Formula  Symmetry  System  expt.  Functional  Result
Co2Cu3  R-3m  -0.5% biaxial strain in the (0001) plane  -  PBE  density of states within about 0.2 eV of the Fermi level 0.852 states/eV per atom; spin polarisation near the Fermi level -60.36 %; largest spin moment on one atom 1.660 μB; energy relative to the unstrained cell 0.678 meV/atom; mean in-plane stress, positive in tension -1.935 GPa
copper antimony disulfide  Pnma  +1.8% shear, axes [100] and [001]  CuSbS2 (Pnma): band gap = 1.5 eV (direct, p-type)  LDA  calculated band gap 0.5 eV
Li2AgBi  F-43m  uniaxial [001] strain of +1.5%  unstrained Li2AgBi (F-43m): volume = 19.10 Å³/atom (diffraction)  r2SCAN  volume 20 Å³ per atom
Na4SiGeO6  Cm  -  -  PBE  shortest distance from Na to its first shell of neighbours 2.308 Å; longest distance from Na to its first shell of neighbours 2.656 Å